{"compound": "LiC", "space_group": "Immm", "system": "N_C, 1 in 16", "method": "MACE-MPA-0+D3(BJ) (machine-learned potential)", "substitutional energy [eV]": -2.00}
{"compound": "MgZnO2", "space_group": "P3m1", "system": "neutral v_O (site 6 of 6), 36-atom cell, from the pure elements", "method": "revPBE", "remark": "doubtful: it includes the strain energy of another functional's geometry", "defect formation enthalpy ΔHf [eV]": 3.58}
{"compound": "MgGa2SnN4", "space_group": "Pm", "method": "GGA-PBEsol", "remark": "doubtful", "hole eff. mass (directional harmonic avg.) [m0]": 0.497}
{"compound": "Zn5SeTe4 (11-20) surface", "space_group": "R3m", "system": "4.2 Å film", "method": "SevenNet-0 (machine-learned potential)", "E_surf [J m-2]": 0.15}
{"compound": "rock-salt ScAs", "method": "rev-vdW-DF2", "mean atomic volume [A^3/atom]": 20.3, "measured": "volume = 20.39 Å³/atom (diffraction)"}
{"compound": "MgCd2Pr", "space_group": "Fm-3m", "method": "GGA-PBE", "formation energy [eV/atom]": -0.32}
{"compound": "HgCdSTe (11-20) surface", "space_group": "P3m1", "system": "4.4 Å film", "method": "GGA-PBEsol", "electron affinity [eV]": 3.58}
{"compound": "rock-salt ZnO (110) surface", "system": "4.6 Å film", "method": "GGA-PBE", "E_surf [J m-2]": 1.53}
{"compound": "rhombohedral WS2", "system": "free-standing 2D crystal, 3 layers", "method": "HSE06@PBE", "remark": "doubtful", "ionization energy [eV]": 5.20, "measured": "WS2 (R3m): ionisation energy = 5.74 eV (film, 1 layer)"}
{"compound": "SnPtS4", "space_group": "C2/m", "method": "GGA-PBE", "theoretical lowest direct bandgap [eV]": 1.293}
{"compound": "Hf2ZrSe3Te3", "space_group": "P3m1", "system": "neutral Te vacancy (site 3 of 3), 36-atom cell, from the pure elements", "method": "PBE+D3(BJ)", "defect formation enthalpy ΔHf [eV]": 3.23}
{"compound": "L12 PtNi3", "space_group": "Pm-3m", "system": "(111) surface, 8.4 Å film", "method": "SevenNet-l3i5 (machine-learned potential)", "E_surf [J m-2]": 1.90}
{"compound": "ThSc", "space_group": "P4/mmm", "method": "r2SCAN+rVV10", "remark": "doubtful", "electronic DOS in a window of about ±0.4 eV centered on the Fermi energy [states/eV per atom]": 1.204}
{"compound": "SnGe", "space_group": "P3m1", "system": "(11-20) surface, 8.6 Å film, hydrogen-capped", "method": "r2SCAN meta-GGA", "surface energy γ relative to the bulk crystal and gas-phase H2 [J m-2]": 0.300}
{"compound": "TaWS4", "space_group": "Cm", "system": "free-standing 2D crystal, 1 layer", "method": "DFT-LDA", "formation energy [eV/atom]": -1.15}
{"compound": "WSSe", "space_group": "Pm", "system": "sheet, 1 layer", "method": "SevenNet-l3i5+D3(BJ) (machine-learned potential)", "formation energy [eV/atom]": -0.66}